{"compound": "Bi₂SbTi₃", "space_group": "#63", "system": "cell parameters taken from Hf₃Bi₂Sb", "method": "HSE06", "density of states within about 0.4 eV of the Fermi level [states/eV per atom]": 0.589}
{"compound": "CuMnO₂", "space_group": "#2", "system": "uniaxially strained by +2% along [100]", "measured": "unstrained CuMnO2 (triclinic, magnetically ordered, P-1): ordered moment = 3.05 μB (powder, for Mn, earlier neutron diffraction)", "method": "PBEsol+SOC", "largest spin moment on one atom [μB]": 3.530, "largest orbital moment on one atom, in size [μB]": 0.017}
{"compound": "MoS₈Sn₂W", "space_group": "#156", "system": "uniaxially strained by -0.5% along [11̄00]", "method": "r2SCAN0", "remark": "doubtful: the step to a band edge, which was taken from another method's bands, may not hold here", "theoretical band gap [eV]": 1.1}
{"compound": "NaScAs2O7", "space_group": "C2", "system": "+2% biaxial strain in the (001) plane, other dimensions held", "method": "PBEsol", "energy relative to the unstrained cell [meV/atom]": 5.926, "mean in-plane stress, positive in tension [GPa]": 3.739}
{"compound": "CdHgSe₂", "space_group": "#123", "system": "P = 0.5 GPa", "method": "PBEsol", "volume [Å³/atom]": 23}
{"compound": "NiPd₂RuSi₄", "space_group": "#6", "system": "+1% [010] uniaxial strain, lateral dimensions fixed", "method": "r2SCAN+rVV10", "density of states within about 0.2 eV of the Fermi level [states/eV per atom]": 0.228}
{"compound": "C₂₂H₁₂N₂O₂S", "space_group": "#2", "system": "P = 1 GPa", "measured": "C22H12N2O2S (P-1) at ambient pressure: volume = 10.21 Å³/atom (173 K, diffraction)", "method": "r2SCAN+D3(BJ)", "volume [Å³/atom]": 9}
{"compound": "Al₂GaGeLa₂", "space_group": "#187", "method": "PET-MAD-S 1.6 (machine-learned potential)", "formation energy [eV/atom]": -0.7}
{"compound": "Cd₂Pb₂Se₅Sn", "space_group": "#107", "method": "PBEsol", "formation energy [eV/atom]": -0.5}
{"compound": "ZnPbTe2", "space_group": "P4/mmm", "method": "PBEsol", "formation energy [eV/atom]": -0.1}
{"compound": "Nb8Re", "space_group": "I4/mmm", "system": "at 16 GPa", "method": "optB88-vdW", "density of states within about 0.2 eV of the Fermi level [states/eV per atom]": 1.005}
{"compound": "CdHgSSe", "space_group": "P2221", "method": "PET-OMat-S (machine-learned potential)", "volume [Å³/atom]": 28}
{"compound": "N₂SiTi₄Zr", "space_group": "#187", "method": "PET-OMat-S (machine-learned potential)", "bulk modulus [GPa]": 145}
{"compound": "CCo₂MgRh", "space_group": "#123", "system": "biaxially strained by +0.75% in the (001) plane", "method": "PBEsol+DMFT", "theoretical band gap [eV]": 0.0}
{"compound": "Bi₂O₆U", "space_group": "#164", "system": "biaxially strained by +1% in the (0001) plane", "method": "PBEsol+SOC", "hole mass (harmonic mean over directions) [m_e]": 1.560, "energy relative to the unstrained cell [meV/atom]": 2.044, "mean in-plane stress, positive in tension [GPa]": 2.357}
{"compound": "Ge₅NbSiTi₂", "space_group": "#5", "method": "optB88-vdW", "remark": "doubtful: it includes the strain energy of another functional's geometry", "formation energy [eV/atom]": -0.3}
{"compound": "AgCsF₆", "space_group": "#148", "method": "r2SCAN", "theoretical band gap [eV]": 2.2}
{"compound": "CrPt₂W", "space_group": "#65", "method": "rSCAN", "remark": "not the ground state", "volume [Å³/atom]": 15}
{"compound": "CoFePd₆", "space_group": "#123", "system": "-2.25% biaxial strain parallel to (001), zero out-of-plane strain", "method": "HSE06", "density of states within about 0.2 eV of the Fermi level [states/eV per atom]": 0.433, "spin polarisation near the Fermi level [%]": -54.87, "largest spin moment on one atom [μB]": 3.773}
{"compound": "CoGaV₂", "space_group": "#40", "method": "MACE-MPA-0 (machine-learned potential)", "volume [Å³/atom]": 13}
{"compound": "AlMnO₈Sb₂", "space_group": "#65", "system": "cell parameters taken from CrMnSb₂O₈", "method": "HSE06", "theoretical band gap [eV]": 2.0}
{"compound": "Nb₁₁Ta", "space_group": "#65", "method": "HSE06", "theoretical band gap [eV]": 0.0}
{"compound": "MgZnSe2", "space_group": "Pmn21", "method": "PBEsol", "remark": "doubtful: it relaxed to a cell whose proportions differ from the given one's by over 8%", "volume [Å³/atom]": 24}
{"compound": "CdPb₄S₂Te₃", "space_group": "#8", "method": "r2SCAN", "electron effective mass [m_e]": 0.26}